Simulation summary

## PbSi2Ge3 (space group P3m1), +2.25% biaxial strain in the (0001) plane
MACE-MPA-0 (machine-learned potential) results
energy relative to the unstrained cell: 7.548 meV/atom
mean in-plane stress, positive in tension: 2.105 GPa

## half-Heusler PtMnSb
PBE results
volume: 20.1 Å³ per atom
lab value: volume 19.96 Å³/atom (diffraction)

## Sc2Y2AlN5 (space group R3m)
PBE results
remark: doubtful: the gap is so narrow that the bands may be crossed or inverted
calculated band gap: 0.13 eV

## orthorhombic FeCoPtNi intermetallic (space group Pmmm), +1% axial strain in the [010] direction
LDA results
net moment: 1.33 μB per atom
lab value: unstrained Fe0.25Co0.25Ni0.25Pt0.25 (alloy, Fm-3m): saturation moment per atom 1.464 μB (magnetization isotherm at 50 K)